With HSE06 hybrid DFT, we obtain for K$_{2}$C$_{2}$O$_{5}$ (#44) a calculated E$_{g}$ (direct) of 6.54 eV.

Calculations on GdCrS3 (Cmcm) with DFT (PBE) yield a calculated E$_{g}$ (direct) of 0.71 eV.

With HSE06 hybrid DFT, we obtain for Ag2Ta4O11 (C2) a calculated E$_{g}$ (direct) of 3.91 eV. In the lab, Ag2Ta4O11 (R-3c) shows a band gap of 3.9 eV (powder).

With r2SCAN meta-GGA, we obtain for TlPtF$_{3}$ (#221) a calculated E$_{g}$ (direct) of 1.37 eV.